DFT results

BiAs5Se6Te3 [P3m1]
functional: TM
theoretical E_gap: 0.4 eV

Ag1 C1 N1 S1 [C2/c, #15], under +4.5% shear between [100] and [010]
functional: vdW-DF-cx
theoretical E_gap: 2.5 eV
experiment: Ag1 C1 N1 S1 (C2/c): band gap 3.4 eV (powder, nanostructure, diffuse reflectance)

Bi2 Ge2 S5 [P3̄m1, #164]
functional: HSE06
theoretical E_gap: 1.0 eV

C₁₂H₁₀Cl₂ZnN₂O₄ [P1̄, #2]
functional: DD-RSH-CAM
theoretical E_gap: 5.9 eV

MgRuCuZn [Pmmm], +1.2% biaxial strain in the (001) plane
functional: HSE06
theoretical E_gap: 0.0 eV

Mg2YAsO6 [R3], R3 order with 54% unlike pairs
functional: HSE06
theoretical E_gap: 5.7 eV

rocksalt HgTe [Fm3̄m, #225]
functional: SCAN
theoretical E_gap: 0.0 eV
experiment: HgTe (F-43m): band gap 0 eV (a semimetal, at an unstated temperature)

LiLa2NbO6 [P21/c], +0.5% uniaxial strain along [001]
functional: MS2
theoretical E_gap: 3.8 eV